Simulation summary

GGA-PBEsol predicts that Mg2LiNaF6 in R3 has a net magnetic moment of 0.00 μB per atom.
r2SCAN+rVV10 gives CuLiSb2S4 in Pmn2_1 a net magnetic moment of 0.00 μB per atom.
DD-RSH-CAM predicts that brucite magnesium hydroxide in P-3m1 has a computed band gap of 9.29 eV.
r²SCAN gives KLi3N4O12 in R32 an electronic permittivity of 2.39, a lowest optical vibration of -33 cm⁻¹ and a highest vibration at Γ, with the longitudinal shift of 1510 cm⁻¹.
anisotropic Eliashberg theory in PBEsol predicts that Zr6CuBi2 in P-62m has a superconducting temperature by anisotropic Eliashberg theory of 0.2 K.
r²SCAN gives CuBiO2 in P2_1/m a net magnetic moment of 0.00 μB per atom.
r²SCAN predicts that GaNb3B4 in P-6m2 has a net magnetic moment of 0.00 μB per atom.
an optimally tuned hybrid with spin-orbit coupling predicts that CdZnSe2 in R3m has a computed band gap of 2.10 eV. When CdZnSe2 (alloy, F-43m) is measured, the band gap is 2.1 eV (experimental value quoted from Adachi's 2009 compilation).
r²SCAN predicts that Li2PdIn in F-43m has a volume of 16.1 Å³ per atom.
HSE gives rubidium trisulfide (Rb2S3) in Cmc2_1 a computed band gap of 2.39 eV.
HSE06 with spin-orbit coupling predicts that zinc-blende GaAs in F-43m has a computed band gap of 1.33 eV. As measured, GaAs (F-43m) has a band gap of 1.42 eV (sphalerite, 298 K).
DFT-LDA gives BeLi2SiS4 in I-4 a reflectance at 58.4 nm by TDDFT of 8.9 %, a reflectance at 30.4 nm by TDDFT of 0.20 %, a depth of absorption at 58.4 nm by TDDFT of 21.5 nm, a depth of absorption at 30.4 nm by TDDFT of 371.5 nm and a depth of absorption at 30.4 nm over that at 58.4 nm of 17.3.
r²SCAN gives Li3Pt3H4 in Pmmm a volume of 9.3 Å³ per atom.
r²SCAN predicts that Sn3TeSe5 in P31m has an electronic permittivity by r2SCAN of 10.49.
G₀W₀@r2SCAN (with r2SCAN's spin-orbit coupling added) predicts that SnICl in Pca2_1 has a computed least direct gap by G0W0 with spin-orbit coupling of 3.70 eV and a computed excess of the least direct gap over the band gap by G0W0 with spin-orbit coupling of 0.03 eV.
GGA-PBEsol predicts that palladium ditelluride (PdTe2) in Pa-3 has a net magnetic moment of 0.00 μB per atom.